Calculated properties

Formula	Symmetry	Case	Functional	Remark	Result	experiment
SbTiO3	R3m	-	r2SCAN	-	mean atomic volume 13.7 Å³/atom	-
Ca2NbIrO6	Fm-3m	-	HSE06	doubtful	direction-averaged hole mass m_h (harmonic mean) 1.398 m0	-
VPO5	P4/nmm	-	DD-RSH-CAM	-	lowest photon energy hν with α ≥ 10 μm⁻¹ 5.257 eV; reflectivity at 589 nm 9.986 %; real refractive index (589 nm) 1.924; imaginary refractive index (589 nm) 0.000; real refractive index (193 nm) 1.866; imaginary refractive index (193 nm) 0.578	-
MnFe3Co2Ni4	Pmm2	-	PBEsol	doubtful	net magnetic moment μ 1.03 μB/atom	-
CBrN	R3m	-	LDA	-	effective mass of electrons 1.15 m0	-
rhodium	-	(110) plane strained biaxially by +2%	HSE06	-	mean atomic volume 13.9 Å³/atom	unstrained Rh (Fm-3m): volume = 13.75 Å³/atom (diffraction)
As4S3Te3	-	sheet, +1.5% biaxial strain in its plane	PBEsol	doubtful	direction-averaged hole mass m_h (harmonic mean) 0.293 m0	-
ZrSSe	P63mc	with the lattice vectors of SnSSe	r2SCAN+rVV10	-	bulk modulus 35 GPa	-
Sn5S2SeTe2	R-3m	(0001) plane strained biaxially by +1.6%	PET-OMAD-S (machine-learned potential)	-	mean atomic volume 27.1 Å³/atom	-
Sc2CrNi9	P4/mmm	-	PBEsol+DMFT	-	maximum long-time d-shell magnetic moment in the paramagnetic phase 1.671 μB; largest instantaneous d-shell magnetic moment 2.608 μB; quasiparticle mass enhancement 2.305	-
SmNiRuGe2	I-4m2	at 1.5 GPa	r2SCAN	doubtful: the cells may be in different spin or electronic states, so their differences needn't come from the stated change	net magnetic moment μ 1.15 μB/atom	-
Co2NiIr2Al5	P-1	-	SOGGA	-	N(E) within ~0.4 eV of E_F 0.432 states/eV per atom	-